{"formula": "rhombohedral K2BeGeCl6", "sg": "R3", "xc": "PET-OMat-S (machine-learned potential)", "volume per atom [Å³/atom]": 33}
{"formula": "SnGe3Si6", "sg": "Imm2", "xc": "HSE", "volume per atom [Å³/atom]": 22}
{"formula": "rhombohedral ordered Ba0.5Sr0.5I0.5Cl1.5", "sg": "R3m", "xc": "GGA-PBEsol", "volume per atom [Å³/atom]": 34}
{"formula": "BaTeSeS", "sg": "Pmm2", "xc": "GGA-PBEsol", "volume per atom [Å³/atom]": 29}
{"formula": "cubic MgHfPtZn", "sg": "F-43m", "xc": "HSE12s", "volume per atom [Å³/atom]": 17}
{"formula": "cubic LiMgIrSn", "sg": "F-43m", "xc": "HISS", "volume per atom [Å³/atom]": 16}
{"formula": "cubic ordered Mg0.25Cd0.75S", "sg": "P-43m", "case": "-0.8% biaxial strain in the (001) plane", "xc": "r²SCAN", "volume per atom [Å³/atom]": 25}
{"formula": "tetragonal ZrIn2Al", "sg": "I4/mmm", "xc": "GGA-PBEsol", "volume per atom [Å³/atom]": 20}
{"formula": "tetragonal ordered Mg0.5Cd0.25Zn0.25S", "sg": "I-42m", "xc": "HSE", "volume per atom [Å³/atom]": 23}
{"formula": "rhombohedral LiCaSeCl", "sg": "R3m", "xc": "GGA-PBEsol", "volume per atom [Å³/atom]": 29}
{"formula": "TiS", "sg": "P63/mmc", "xc": "r²SCAN+rVV10", "volume per atom [Å³/atom]": 15, "measured": "volume = 15.18 Å³/atom (diffraction)"}
{"formula": "C11b Ti2Pd", "case": "-1.5% biaxial strain in the (100) plane", "xc": "r²SCAN+D3(BJ)", "volume per atom [Å³/atom]": 15, "measured": "unstrained Ti2Pd (I4/mmm): volume = 16.00 Å³/atom (diffraction)"}
{"formula": "orthorhombic Sc2FeRuIn2", "sg": "Amm2", "case": "+1.2% uniaxial strain along [100]", "xc": "GGA-PBEsol", "volume per atom [Å³/atom]": 17}
{"formula": "MgCuP", "sg": "P4/nmm", "xc": "OFR2", "volume per atom [Å³/atom]": 15}
{"formula": "orthorhombic LuScS2Br2", "sg": "Pmm2", "xc": "PET-OMAD-S+D3(BJ) (machine-learned potential)", "volume per atom [Å³/atom]": 24}
{"formula": "tetragonal Li2BaAsP", "sg": "I4mm", "xc": "GGA-PBEsol", "volume per atom [Å³/atom]": 20}
{"formula": "monoclinic InGaAlAs3", "sg": "Cc", "xc": "r²SCAN", "volume per atom [Å³/atom]": 25}
{"formula": "fcc copper", "case": "+2% uniaxial strain along [001]", "xc": "GFN1-xTB (tight binding)", "volume per atom [Å³/atom]": 14, "measured": "unstrained Cu (Fm-3m): volume = 11.49 Å³/atom (180 K, diffraction)"}
{"formula": "tetragonal Nb2IrPt5", "sg": "I4/mmm", "case": "-3% uniaxial strain along [100]", "xc": "PET-OMat-S (machine-learned potential)", "volume per atom [Å³/atom]": 16}
{"formula": "tetragonal Cu2ZnGeTe4", "sg": "I-42m", "xc": "DFT-LDA", "volume per atom [Å³/atom]": 26}
{"formula": "tetragonal LaBiCu2O2Te2", "sg": "P4mm", "xc": "HSE", "volume per atom [Å³/atom]": 20}
{"formula": "TaTi3Au2", "sg": "Amm2", "xc": "r²SCAN", "volume per atom [Å³/atom]": 17}
{"formula": "tetragonal RbIr2As2", "sg": "I4/mmm", "xc": "DFT-LDA", "volume per atom [Å³/atom]": 21}
{"formula": "tetragonal CaZn2WAs4", "sg": "I-42m", "xc": "vdW-DF2", "volume per atom [Å³/atom]": 28}